Computed values

crystal, space group, system, method, remark, result, observed
cubic MnZrF6, Fm-3m, -, PET-OMat-S (machine-learned potential), -, volume 18.0 Å³ per atom, -
Na4Cl3Br, #139, "+1.5% biaxial strain in the (100) plane, other dimensions held", GGA-PBE, -, "energy relative to the unstrained cell 1.193 meV/atom; mean in-plane stress, positive in tension 0.779 GPa", -
Hf4CN2, Cmme, -0.8% biaxial strain in the (001) plane, SevenNet-0 (machine-learned potential), -, "energy relative to the unstrained cell 1.721 meV/atom; mean in-plane stress, positive in tension -2.538 GPa", -
Ti3MoIrCu5, #38, at 8 GPa, vdW-DF-C09, -, volume 12.9 Å³ per atom, -
SnMgSe2, #166, -, GGA-PBEsol, -, formation energy -0.80 eV per atom, -
Na3PAs2I2, Fmm2, -, GGA-PBEsol, -, density 3.281 g/cm³; mean distance to the nearest neighbour 2.727 Å; lattice constant a 8.426 Å; lattice constant b 12.83 Å; lattice constant c 9.433 Å; mean distance from the I site to its 5 nearest neighbours 3.158 Å, -
kyanite (Al2SiO5), P-1, +1.5% uniaxial strain along [001], SevenNet-0+D3(BJ) (machine-learned potential), -, volume 9.3 Å³ per atom, unstrained Al2SiO5 (P-1): volume 9.14 Å³/atom (diffraction)
wurtzite BN, -, -0.75% biaxial strain in the (0001) plane, HSE06@PBE, -, calculated band gap 6.50 eV, unstrained BN (phase not stated): band gap 5.9 eV (298 K)
Y2LuScO6, #156, P3m1 order with 10% unlike pairs, GGA-PBE, -, energy relative to the P3m1 order with 20% unlike pairs -1.528 meV/atom, -
Ba2LaSbO6, R-3, "+2% biaxial strain in the (0001) plane, other dimensions held", GGA-PBE, without LO-TO splitting, highest zone-center phonon 634 cm⁻¹, -
Zr2SSeTe2, P3m1, -, PBE+D3(BJ), doubtful, lattice constant c 12.98 Å, -
GaIn3As4, #160, -, GGA-PBE, -, formation energy -0.25 eV per atom, -
SnZnO2, P4mm, -, rev-vdW-DF2, -, lowest optical phonon at the zone centre (negative if imaginary) 145.8 cm⁻¹, -
VSi5C6, #115, at 5 GPa, GFN1-xTB (tight binding), -, volume 10.9 Å³ per atom, -
Sn3GeO8, #3, +1% uniaxial strain along [010], GGA-PBEsol, -, lattice constant a 4.627 Å; lattice constant b 5.709 Å; lattice constant c 5.133 Å; density 6.820 g/cm³; mean distance to the nearest neighbour 1.967 Å; shortest distance from O to its first shell of neighbours 1.890 Å, -
Nb4CrGe, #124, -, GGA-PBE, -, magnetic moment 0.00 μB per atom, -